| Formula | Space group | System | Functional | Remark | Result | observed |
|---|---|---|---|---|---|---|
| hexagonal BiK3(0001) | P63/mmc, #194 | 10.9 Å film | HISS+SOC | - | calculated band gap 0.3 eV | - |
| Bi2Ba4S | C2/m, #12 | - | hybrid DFT (HSE06) | - | shortest distance between two atoms 3.194 Å | - |
| Ca2Ge3O8(110) | C2/m, #12 | 15.4 Å film | r²SCAN+D3(BJ)-ATM | - | electron affinity 3.2 eV | - |
| CuBaGe3 | I4mm, #107 | Sr substitutional on Ba (SrBa), 1 in 5 | DFT (r2SCAN) | - | density of states within about 0.4 eV of the Fermi level 0.252 states/eV per atom | - |
| SnAlAu2Ba | P4/nmm, #129 | neutral Al-site vacancy (VAl), 30-atom cell | SOGGA | - | density of states within about 0.4 eV of the Fermi level 0.435 states/eV per atom | - |
| InAl2N2As | Cm | P substituting for N (site 1 of 4), 1 in 12 | hybrid DFT (HSE06) | - | density of states within about 0.4 eV of the Fermi level 0.031 states/eV per atom | - |
| In4Ga4P3As5 | Pm | neutral As-on-In antisite (site 4 of 4), 32-atom cell | LC-ωPBE | doubtful: the k-mesh, or the interpolation on it, may be too coarse | calculated widest gap near the Fermi level 4.084 eV; calculated gap between filled and empty levels 4.084 eV | - |
| WO3 | P212121, #19 | - | B3LYP+SOC | - | calculated widest gap near the Fermi level 3.178 eV; calculated gap between filled and empty levels 3.178 eV | WO3 (P21/c): band gap = 2.68 eV (bulk) |
| Au6Mg | P4/mmm, #123 | neutral Au-site vacancy (VAu) (8-fold site), 28-atom cell | hybrid DFT (HSE06) | - | density of states within about 0.4 eV of the Fermi level 0.234 states/eV per atom | - |
| Mo2SSeTe2 | Cm | sheet, 1 layer | DFT (LDA) | - | calculated smallest direct gap 1.355 eV | - |
| VPd2Ag | P4/mmm | (110) surface, 3.9 Å film | hybrid DFT (HSE06) | doubtful: it includes the strain energy of another functional's geometry | surface energy 1.1 J/m² | - |
| Ba2RuO2Se2 | C2/m | (010) surface, 4.0 Å film | DFT-PBEsol | - | surface energy 0.6 J/m² | - |
| HfTiTa2Ge2 | I4mm | - | PET-MAD-S 1.6 (machine-learned potential) | - | volume 18 Å³ per atom | - |
| LuNa3Cl6(10-10) | R-3, #148 | 8.1 Å film | DFT (r2SCAN) | - | electron affinity 1.9 eV | - |
| SnGeTe | P21/m | - | hybrid DFT (HSE06) | doubtful: it includes the strain energy of another functional's geometry | energy of mixing from Sn2Te and Ge2Te in the Cmcm structure 78.04 meV/atom | - |
| MnCo6P4 | P-6m2 | neutral Co vacancy (11-fold site), 33-atom cell | DFT (r2SCAN) | - | mean outward shift of the defect site's first shell of neighbours -0.021 Å; largest shift of a host atom 0.107 Å | - |
| Sn2VBaF8(010) | P-1, #2 | 11.0 Å film | hybrid DFT (HSE06) | - | electron affinity 2.0 eV | - |
| RhCo2Ni | P4mm | neutral Rh-on-Co antisite (next to 8 Co and 4 Ni), 32-atom cell, from the pure elements | DFT-PBEsol | - | defect formation energy 0.1 eV | - |
| white tin (Sn) | - | - | DFT (r2SCAN) | - | volume 28 Å³ per atom | volume = 27.05 Å³/atom (diffraction) |
| Bi2Sn3PdSr3(10-10) | P-62m, #189 | 7.1 Å film | DFT (r2SCAN) | - | surface energy 0.4 J/m² | - |
| Ba4SnTe3S12 | Pm | - | DFT-PBEsol | - | median energy of the optical transitions 3.804 eV | - |
| PaP2 | P4/nmm, #129 | neutral Pa-site vacancy (VPa), 24-atom cell | DFT-PBEsol | - | density of states within about 0.4 eV of the Fermi level 0.580 states/eV per atom | - |
| Ag2PtY | I4/mmm, #139 | In substitutional on Ag (InAg), 1 in 18 | SevenNet-0 (machine-learned potential) | - | substitution energy -0.2 eV | - |
| Hf2AgCu | P4mm | - | DFT-PBEsol | - | volume 18 Å³ per atom | - |
| MnNi2Cu | I4/mmm | (100) surface, 3.6 Å film | hybrid DFT (HSE06) | - | calculated band gap 0.0 eV | - |
| FeLiO3 | P1, #1 | neutral Li-site vacancy (VLi) (site 2 of 2), 30-atom cell, from the pure elements | DFT-PBEsol | not the ground state | defect formation energy 4.1 eV | - |
| RhLaGe(110) | C2/m, #12 | 8.2 Å film | DFT-PBEsol | - | surface energy 1.5 J/m² | - |
| BiScSb2Se6 | Cm, #8 | two-dimensional (2D) nanosheet, 2 layers | HSE06+D3 | - | mean electron mass 0.20 electron masses | - |
| AgMgBa | Pnma, #62 | - | MS0 | - | density of states within about 0.4 eV of the Fermi level 0.683 states/eV per atom | - |
| Bi4PdRh(101) | P4/mmm, #123 | 15.4 Å film | DFT (r2SCAN) | - | density of states within about 0.2 eV of the Fermi level 0.566 states/eV per atom | - |
| Sc7Y3(010) | C2/m, #12 | 9.4 Å film | hybrid DFT (HSE06) | - | work function 2.7 eV | - |
| defect chalcopyrite Al2HgS4 | - | neutral Hg antisite on the S site (HgS), 35-atom cell, from the pure elements | DFT (r2SCAN) | - | defect formation energy 4.0 eV | - |